DFT results

* Al8 Ca1 Y1 (Cmmm, #65): PET-OMat-S (machine-learned potential) Hill-averaged shear modulus G_H 14.77 GPa, aggregate Young's modulus Y (VRH) 41.08 GPa
* Pd5Co3Ni2 (Cmmm): MACE-MPA-0 (machine-learned potential) Hill-averaged shear modulus G_H 80.98 GPa, aggregate Young's modulus Y (VRH) 210.7 GPa
* Ge1 Ir1 Pt1 Si1 (Pm, #6): MACE-MPA-0 (machine-learned potential) Hill-averaged shear modulus G_H 72.95 GPa, aggregate Young's modulus Y (VRH) 194.1 GPa, ν_VRH 0.330, longitudinal acoustic velocity (polycrystalline average) 4.700 km/s, aggregate shear-wave velocity V_S 2.366 km/s, elastic Debye temperature θ_D 316.5 K
* C2 Hf3 Mo3 N4 (P3̄m1, #164): SevenNet-0 (machine-learned potential) Hill-averaged shear modulus G_H 86.30 GPa, aggregate Young's modulus Y (VRH) 232.0 GPa, C11 321.1 GPa, C12 159.2 GPa, C13 203.8 GPa, C33 555.1 GPa
* In1 N5 Sc4 (R3̄m, #166): MACE-MPA-0 (machine-learned potential) Hill-averaged shear modulus G_H 127.4 GPa, aggregate Young's modulus Y (VRH) 310.3 GPa, C11 391.4 GPa, C12 104.0 GPa, C13 82.12 GPa, C33 337.4 GPa
* D03 Fe₃Ga (Fm3̄m, #225), in the Fe₃Al lattice: PET-OMat-S (machine-learned potential) Hill-averaged shear modulus G_H 42.17 GPa, aggregate Young's modulus Y (VRH) 109.2 GPa, C11 92.19 GPa, C12 87.31 GPa, C44 129.1 GPa, ν_VRH 0.295
* rock salt PbS: DFT (PBEsol) Hill-averaged shear modulus G_H 33.26 GPa, aggregate Young's modulus Y (VRH) 84.33 GPa, C11 150.1 GPa, C12 15.75 GPa, C44 19.91 GPa, ν_VRH 0.268 [experimental value: shear modulus = 34.3 GPa (isotropic-solid value), Young's modulus = 70.2 GPa (300 K, from measured sound speeds, ultrasonic pulse-echo), C11 = 127 GPa (rock salt, 300 K), C12 = 28.9 GPa (galena, 298 K), C44 = 25 GPa (single crystal), Poisson's ratio = 0.276 (isotropic average of measured elastic constants)]
* Ge1 Si7 (P4̄3m, #215): PET-MAD-S 1.6 (machine-learned potential) Hill-averaged shear modulus G_H 54.12 GPa, aggregate Young's modulus Y (VRH) 133.9 GPa, C11 137.6 GPa, C12 58.40 GPa, C44 66.75 GPa, ν_VRH 0.237
* As1 Li1 O3 (R3̄c, #167): DFT-LDA Hill-averaged shear modulus G_H 33.35 GPa, aggregate Young's modulus Y (VRH) 84.20 GPa, C11 139.9 GPa, C12 52.94 GPa, C13 16.99 GPa
* CdGa2GeN4 (I-4): SevenNet-l3i5 (machine-learned potential) Hill-averaged shear modulus G_H 77.11 GPa, aggregate Young's modulus Y (VRH) 200.0 GPa, C11 225.6 GPa, C12 133.0 GPa, C13 134.0 GPa, C33 224.3 GPa
* LiI (Fm-3m): r2SCAN meta-GGA Hill-averaged shear modulus G_H 13.92 GPa, aggregate Young's modulus Y (VRH) 34.17 GPa, C11 35.36 GPa, C12 13.63 GPa, C44 16.43 GPa [experimental value: shear modulus = 10.89 GPa (rock salt, single crystal, 295 K, Hill average of single-crystal constants, ultrasonic pulse), Young's modulus = 27.45 GPa (NaCl structure, polycrystal, 298 K, Voigt-Reuss-Hill average of single-crystal constants, from single-crystal elastic constants), C11 = 28.5 GPa (single crystal, 298 K), C12 = 14 GPa (NaCl type, 298 K, adiabatic), C44 = 13.5 GPa (rock salt, single crystal)]
* Al2 As2 Ga2 P1 Sb1 (Aem2, #39): PET-OMat-S (machine-learned potential) Hill-averaged shear modulus G_H 37.32 GPa, aggregate Young's modulus Y (VRH) 93.03 GPa, maximum zone-centre phonon frequency ω_max of the modelled cell 392.6 cm^-1, energy per atom referenced to the Fmm2 atomic arrangement 9.796 meV per atom, ν_VRH 0.246, empirical Vickers hardness estimate 5.636 GPa